DFT results

Rh2Si (Pnma) / vdW-DF2 / atomic volume: 14.7 Å^3/atom
bcc Fe (Im-3m) / rVV10 / atomic volume: 11.5 Å^3/atom; vs measured: volume 11.77 Å³/atom (300 K, diffraction)
Heusler HfInPd2 / r²SCAN / atomic volume: 17.5 Å^3/atom
chalcopyrite InLiTe2 (I-42d) / PBE / atomic volume: 34.1 Å^3/atom